- tetragonal Ta3Te2 (I4/mmm): r2SCAN+rVV10 volume 22 Å³ per atom
- tetragonal RbLaZn2Sb2O (P4/nmm): r2SCAN+rVV10 magnetic moment 0.0 μB per atom
- tetragonal Li2HgZn2SnS6 (P-4): r2SCAN density 4.18 g/cm³, cohesive energy 3.17 eV/atom
- trigonal NaAgGa2O4 (P-3m1): HSE06 calculated least direct gap 4.08 eV, calculated band gap with spin-orbit coupling 2.80 eV, density 6.23 g/cm³, energy above competing phases 25 meV/atom
- trigonal AgCr2As2S4 (P-3m1): r2SCAN volume 19 Å³ per atom
- KNdTe2 (R-3m): r2SCAN volume 38 Å³ per atom; vs experiment: volume = 36.97 Å³/atom (diffraction)
- MgAlSbTe (Pca21): HSE06 calculated least direct gap 2.55 eV, calculated band gap with spin-orbit coupling 2.25 eV
- rhombohedral Nb2Be17 (R-3m): r2SCAN shear modulus 162 GPa, Young's modulus 354 GPa; vs experiment: shear modulus = 143 GPa (hR19), Young's modulus = 320 GPa (hR19)
- rhombohedral SrGeTe2 (R-3m): r2SCAN+rVV10 bulk modulus 44 GPa
- hexagonal TlLaO(CO3) (P-6m2): PBEsol magnetic moment 0.0 μB per atom
- monoclinic Sc2Mg13Si (P21/m): r2SCAN volume 23 Å³ per atom
- SmRuGe (P4/nmm): r2SCAN volume 21 Å³ per atom; vs experiment: SmRuGe (Pnma): volume = 19.11 Å³/atom (diffraction)
- trigonal NaRuO3 (P-31c): HSE06 calculated band gap 2.2 eV
- tetragonal Al2Zr2S2F7 (I4/mmm): r2SCAN density 3.99 g/cm³, energy above competing phases 48 meV/atom, cohesive energy 5.62 eV/atom, states at Fermi level 0.20 per eV per atom
- tetragonal ZrSiS (zirconium silicon sulfide) (P4/nmm): PBEsol volume 17 Å³ per atom; vs experiment: volume = 16.86 Å³/atom (diffraction)
- tetragonal Ba2TaNbO5N (P4/nmm): r2SCAN surface energy of the lowest termination of the easiest face 0.64 J/m², work function of the lowest termination of the easiest face 0.99 eV